formula & space group & system & theory & remark & calculated smallest direct gap [eV] & measured \\
\hline
calcite-type nickel(II) carbonate & - & ε_[11$\bar{2}$0] = +2%, uniaxial & PBEsol & - & 1.456 & - \\
2H-tungsten(IV) selenide & #194 & - & PBE0@PBE & - & 2.842 & smallest direct gap 1.62 eV (300 K, piezoreflectance) \\
ordered Ge$_{0.5}$Sn$_{0.5}$Se$_{2}$ & - & 2D sheet & HSE06 & doubtful: the step to a band edge, which was taken from another method's bands, may not hold here & 0.996 & - \\
MgCdZn$_{3}$O$_{5}$ & #160 & - & PBE & - & 0.440 & - \\